First-principles data

Formula; Space group; Case; Method; Remark; Result; expt.
orthorhombic MgSiN2; Pna21; -; PET-MAD-S 1.6 (machine-learned potential); -; formation energy -1.4 eV per atom; -
zinc-blende GeC; F-43m; -; AM05; -; volume 12 Å³ per atom; -
trigonal Al3PAs2; P3m1; -; DFT (PBEsol); -; "elastic constant C13 39.02 GPa; elastic constant C33 155.6 GPa; elastic constant C44 32.51 GPa; Poisson's ratio (Hill average) 0.278; Vickers hardness (empirical estimate) 6.051 GPa; longitudinal speed of sound in a polycrystal 6.291 km/s"; -
rock-salt SnP; Fm-3m; -; r2SCAN meta-GGA; without LO-TO splitting; highest zone-center phonon 113 cm⁻¹; -
monoclinic LiSe8; C2/m; -; r2SCAN+D3(BJ); -; density of states within about 0.2 eV of the Fermi level 0.275 states/eV per atom; -
VTe4; P4/mcc; on the lattice of TaTe4; optPBE-vdW; -; density of states within about 0.2 eV of the Fermi level 0.456 states/eV per atom; -
rhombohedral In2Ga3P2Bi3; R3m; -; PET-OMAD-S (machine-learned potential); -; "elastic constant C44 17.66 GPa; Poisson's ratio (Hill average) 0.322; longitudinal speed of sound in a polycrystal 3.310 km/s; transverse speed of sound in a polycrystal 1.696 km/s; elastic Debye temperature 184.2 K"; -
CoNiGe4; R-3m; -; HSE06 hybrid DFT; -; density of states within about 0.2 eV of the Fermi level 0.199 states/eV per atom; -
LiHS; Ama2; on the lattice of LiHSe; r2SCAN+D4; without LO-TO splitting; highest zone-center phonon 2660 cm⁻¹; -
monoclinic Sn2Si8GeC; Cm; -; HSE06 hybrid DFT; -; formation energy 0.2 eV per atom; -
tetragonal ScZrSn; I4mm; -; PET-OMat-S (machine-learned potential); -; formation energy -0.4 eV per atom; -
trigonal TaNbSi3C5; P3m1; -; r2SCAN+SOC; -; formation energy 0.0 eV per atom; -
MoSe3; Imma; -; rVV10; -; computed band gap 0.0 eV; -
monoclinic InGaBAlAs4; Pm; -; HSE06 hybrid DFT; -; formation energy -0.2 eV per atom; -
rhombohedral In4BP5; R3m; -; DFT (PBEsol); -; density of states within about 0.2 eV of the Fermi level 0.035 states/eV per atom; -
CoCuAl2; Imm2; -; DFT-LDA; -; volume 12 Å³ per atom; -
tetragonal SrLi2O2; I41/amd; -; r2SCAN meta-GGA; -; lowest optical phonon at the zone centre (negative if imaginary) -103.4 cm⁻¹; -
monoclinic Al2In2PAs3; C2/m; -; DFT (PBEsol); -; "density of states within about 0.4 eV of the Fermi level 0.416 states/eV per atom; highest zone-centre vibration of the computed cell 260.6 cm⁻¹; energy of mixing from In4PAs3 and Al4PAs3 in the C2/m structure 23.21 meV/atom"; -
CaSn2Sb; P4/mmm; -; DFT (PBEsol); doubtful; mean Fermi velocity 6.988 10⁵ m/s; -
MgGaAlSeSTe2; P1; +1% biaxial strain in the (010) plane; WC; -; computed smallest direct gap 1.798 eV; -
2H-WSe2; -; sheared by +3% between the [11-20] and [0001] axes; HSE06+D3; -; computed band gap 1.5 eV; unstrained WSe2 (P63/mmc): band gap 1.25 eV (an indirect gap, at an unstated temperature)
tetragonal BaLaPd2; P4/mmm; -; WC; -; lowest optical phonon at the zone centre (negative if imaginary) 49.25 cm⁻¹; -
trigonal V6CN2; P312; -; DFT (PBEsol); -; "lowest optical phonon at the zone centre (negative if imaginary) 205.1 cm⁻¹; resistivity from phonons at 300 K (in the basal plane) 31.93 μΩ cm; resistivity from phonons at 300 K (along c) 23.16 μΩ cm; electron-phonon coupling constant λ 0.335; electrons' mean free path at 300 K 4.835 nm"; -
trigonal ordered Cd0.2Zn0.8Te; P3m1; biaxial ε_∥ = +2%, (0001) plane; DFT (PBEsol); -; volume 30 Å³ per atom; -